hexagonal-diamond Ge (space group P63/mmc) by DFT (LDA) → volume 22 Å³/atom; vs measured: Ge (Fd-3m): volume 22.64 Å³/atom (298 K, diffraction)
Ru2IrAg (space group Pmmm) by DFT-PBE → volume 15 Å³/atom